Computed values

formula, symmetry, system, theory, remark, result, experimental value
Sc4Sb2PS, P4/mmm, -, DFT (PBEsol), -, K_0 85 GPa, -
PbGeSO6, P312, -, r2SCAN meta-GGA, -, atomic volume 12.0 Å^3/atom, -
AlPdLu, Pnma, -, DFT (PBEsol), -, theoretical density 9.230 g/cm³; mean NN distance 2.640 angstrom; a 6.661 angstrom; length of lattice vector b 4.351 angstrom; c-axis length 7.656 angstrom; mean distance between the lutetium site and the 11 closest atoms 3.054 angstrom, -
NaCl, -, -, vdW-DF2, -, K_0 30 GPa, bulk modulus 24 GPa (rock salt)
ZnAu5Ag4, P2/m, +0.5% [100] uniaxial strain, DFT (PBEsol), -, atomic volume 16.5 Å^3/atom, -
layered perovskite TiLiLaO4, -, external pressure of 9 GPa, PET-OMAD-S (machine-learned potential), -, atomic volume 11.8 Å^3/atom, TiLiLaO4 (P4/nmm) at ambient pressure: volume 12.28 Å³/atom (diffraction)
Ga4BP5, R3m, at 3 GPa, RS-DDH, -, computed E_gap 1.37 eV, -
Ag2CoSc3, P4/mmm, -, DFT-LDA, doubtful: it includes the strain energy of another functional's geometry, E_f -0.35 eV atom⁻¹, -